{"formula": "Cd₃Be₂Se₅ (cadmium beryllium selenide)", "sg": "Imm2", "xc": "PBEsol", "harmonic mean of the directional hole effective masses [mₑ]": 0.628, "modulus of rigidity (Hill average) [GPa]": 23.80, "Young's modulus (Voigt–Reuss–Hill average) [GPa]": 62.77, "Poisson's ratio (Voigt–Reuss–Hill average)": 0.319, "longitudinal acoustic velocity (polycrystalline average) [km s⁻¹]": 4.066}
{"formula": "Hf-V compound Hf₄V₅", "sg": "I4/mmm", "xc": "r²SCAN", "average volume per atom [Å3/atom]": 17.7}
{"formula": "beta-Fe₂O₅P", "xc": "SCAN+rVV10", "remark": "not the ground state", "average volume per atom [Å3/atom]": 11.1, "experimental value": "volume = 11.08 Å³/atom (293 K, diffraction)"}
{"formula": "AsLiNa₅Sb", "sg": "R3m", "xc": "PET-OMat-S (machine-learned potential)", "C44 [GPa]": 4.27, "Poisson's ratio (Voigt–Reuss–Hill average)": 0.321, "longitudinal acoustic velocity (polycrystalline average) [km s⁻¹]": 3.364, "vt (polycrystal) [km s⁻¹]": 1.726, "θD from elastic constants [K]": 193.1}
{"formula": "Ag5FCl4", "sg": "I4/mmm", "case": "+1.2% biaxial strain in the (001) plane", "xc": "r²SCAN", "lattice parameter along the a axis [angstrom]": 9.105, "length of lattice vector c [angstrom]": 5.208, "D_calc [g cm⁻³]": 5.385, "average nearest-neighbour interatomic distance [angstrom]": 2.535, "distance from fluorine to the closest atom in its first coordination shell [angstrom]": 2.460, "distance from fluorine to the furthest atom in its first coordination sphere [angstrom]": 2.604}
{"formula": "Cr-Ir compound Cr₈Ir", "sg": "I4/mmm", "case": "+1.5% uniaxial strain along [001]", "xc": "r²SCAN", "average volume per atom [Å3/atom]": 11.7}
{"formula": "HfN₈O₄Ti₇", "sg": "Imm2", "case": "on the lattice of HfZr7N8O4", "xc": "HSE06", "calculated energy gap [eV]": 1.94}
{"formula": "CCr₂Sc₂Si₂", "sg": "C2/m", "xc": "r²SCAN", "average volume per atom [Å3/atom]": 14.2}
{"formula": "CIN", "sg": "R3m", "case": "at 4 GPa", "xc": "rVV10", "remark": "doubtful", "electron band mass [mₑ]": 0.83}
{"formula": "PdTl₂F₆ (palladium thallium fluoride)", "sg": "P3̄m1", "xc": "BEEF-vdW", "bulk modulus B [GPa]": 17}
{"formula": "BiF₃ (bismuth fluoride)", "sg": "P6₃/mmc", "case": "at 7.5 GPa", "xc": "r2SCANh", "calculated min. direct gap [eV]": 6.913, "50th-percentile optical transition energy [eV]": 9.505}
{"formula": "ZnAl₂SnN₄ (zinc aluminum tin nitride)", "sg": "Pm", "case": "+1% biaxial strain in the (001) plane", "xc": "LDA", "average volume per atom [Å3/atom]": 11.8}
{"formula": "La₂Sb₂Te₃", "sg": "R3̄m", "xc": "HISS", "calculated energy gap [eV]": 0.00}
{"formula": "CdSiAs₂ (cadmium silicon diarsenide)", "sg": "Cm", "xc": "HSE06", "calculated energy gap [eV]": 0.00, "experimental value": "CdSiAs2 (chalcopyrite, I-42d): band gap = 1.55 eV"}
{"formula": "VNi₂Si₂ (vanadium nickel silicide)", "sg": "I4/mmm", "xc": "LDA", "density of states within about 0.2 eV of the Fermi energy [states/eV per atom]": 0.863, "highest spin moment of any atom [Bohr magnetons]": 0.000}
{"formula": "Sc₂Ge₂O₇ (scandium digermanate)", "sg": "C2/m", "case": "on the lattice of Sc2Si2O7", "xc": "B3LYP", "calculated min. direct gap [eV]": 6.913}
{"formula": "Ge₈S₃Se₄Te", "sg": "P4/mmm", "xc": "PBEsol", "average volume per atom [Å3/atom]": 21.2}
{"formula": "LaNi₂TaO₆ (lanthanum nickel tantalum oxide)", "sg": "R3", "xc": "PBEsol+DMFT", "largest persistent d-electron local moment in the paramagnet [Bohr magnetons]": 1.873, "maximum equal-time d-shell moment [Bohr magnetons]": 1.914}
{"formula": "Pb₄S₂SeTe", "sg": "R3m", "case": "R3m order with 10% unlike pairs", "xc": "vdW-DF2", "remark": "doubtful: it includes the strain energy of another functional's geometry", "energy difference ΔE with respect to the R3̄m arrangement having 40% dissimilar-atom pairs [meV/atom]": 0.205}
{"formula": "CdMg2S2Se", "sg": "R3m", "xc": "r²SCAN", "formation enthalpy [eV atom⁻¹]": -1.32}
{"formula": "NiTa2Cl12", "sg": "P-1", "case": "-3.6% uniaxial strain along [100]", "xc": "HSE06", "remark": "doubtful", "harmonic mean of the directional hole effective masses [mₑ]": 1.522}
{"formula": "ZnMnSi (zinc manganese silicide)", "sg": "P4/nmm", "xc": "r²SCAN", "remark": "not the ground state", "calculated energy gap [eV]": 0.00}
{"formula": "ScLaAl₂O₆ (scandium lanthanum aluminum oxide)", "sg": "P3̄m1", "xc": "r²SCAN", "electron band mass [mₑ]": 2.24}
{"formula": "Ca-Ag-Ni-Au compound Ca₂Ag₂Ni₇Au", "sg": "Pm", "xc": "HSE06", "average volume per atom [Å3/atom]": 14.7}